DFT results

Cu2SiO3 in P63/m
functional: DFT-r2SCAN
net magnetization: 0.00 μ_B/atom

CuPt7Sn8Te8 in P1
functional: r2SCAN+rVV10
net magnetization: 0.00 μ_B/atom

scandium aluminate in R-3
functional: DD-RSH-CAM
computed bandgap energy: 8.11 eV

Ti2TaO2N in C2/m
functional: DFT-r2SCAN
mean atomic volume: 11.2 Å³/atom

KCr4S8 in R-3m
functional: DFT-r2SCAN
mean atomic volume: 23.3 Å³/atom

Ti3Pt4Sb4 in I-42m
functional: r2SCAN+rVV10
crystal density: 10.09 g cm⁻³
formation energy with respect to competing phases: -113 meV per atom
cohesive energy of the solid: 5.43 eV atom⁻¹

CsYAl2Sb2Te2 in P-3m1
functional: r2SCAN+rVV10
net magnetization: 0.00 μ_B/atom

Na2ZnF4 in Fd-3m
functional: DFT-r2SCAN
rigidity modulus: 19 GPa
E: 52 GPa

LaRu in Cmcm, (010) surface
functional: DFT-r2SCAN
adsorption energy of the undissociated CH4 molecule with the r²SCAN meta-GGA: -0.11 eV

beta-tellurium trioxide
functional: r2SCANh
mean atomic volume: 11.4 Å³/atom
measured: volume = 11.27 Å³/atom (diffraction)

SrGd11Cu3ThO24 in P1, (101) surface
functional: DFT-r2SCAN
remark: may be polar
surface formation energy: 1.05 J m-2

La3IrO6 in P21/c
functional: DFT-HSE06
net magnetization: 0.00 μ_B/atom

GeS in P21/m
functional: r2SCAN+rVV10
crystal density: 4.17 g cm⁻³
formation energy with respect to competing phases: 36 meV per atom
cohesive energy of the solid: 3.83 eV atom⁻¹
measured: GeS (Pnma): cohesive energy = 715 kJ/mol (heats of formation); GeS (amorphous): density = 3.31 g/cm³

Ta2Cu2In in P4/nmm
functional: DFT-r2SCAN
ΔE_f: 0.13 eV atom⁻¹

HfMnP in P-62m
functional: DFT-r2SCAN
mean atomic volume: 14.4 Å³/atom

Pb3O2(OH)2 in R3c
functional: r2SCAN, over all directions
electron effective mass m*: 0.46 mₑ